DFT results

Calculations on Ga6PdLi in P4/mmm with MS2 yield a mean atomic volume of 17.9 Å3/atom.
Calculations on PbSiP2 in R3m with rev-vdW-DF2 yield a calculated smallest valence-to-conduction band gap at the same k-point of 0.817 eV.
With PET-OMat-S (machine-learned potential), we obtain for WPt in P4/nmm (remark: without LO-TO splitting) a highest Γ-point phonon frequency of 197 cm⁻¹.
Calculations on ordered Cd0.4Hg0.6Se0.4Te0.6 in Imm2 (ε_biax = +1.5% in the (001) plane) with GGA-PBEsol yield an E_strain of 1.671 meV/atom and an average in-plane normal stress (+ tensile, − compressive) of 0.570 GPa.
Calculations on aluminium nitride (+2.4% uniaxial deformation along [0001]) with GGA-PBEsol yield a mean transverse strain ε_trans of -0.450 %.
With GGA-PBEsol, we obtain for HfTa3 in Cmmm (+1.5% uniaxial strain along [001]) a unit-cell edge length a of 3.273 Å, a b lattice parameter of 4.722 Å, a cell length c of 9.607 Å, a density ρ of 16.14 g/cm^3, a mean nearest-neighbor separation of 2.833 Å and a min. Ta–1NN distance of 2.820 Å.
In the lab, unstrained SrCl2 (Fm-3m) shows a band gap of 7.5 eV (Cl K and L2). Calculations on strontium dichloride in Pnnm (fixed CaCl2 cell) with DFT-LDA yield a calculated smallest valence-to-conduction band gap at the same k-point of 5.159 eV.
Calculations on ordered Ge0.4Si0.6 in R3m with Tersoff (force field) yield a mean atomic volume of 21.0 Å3/atom.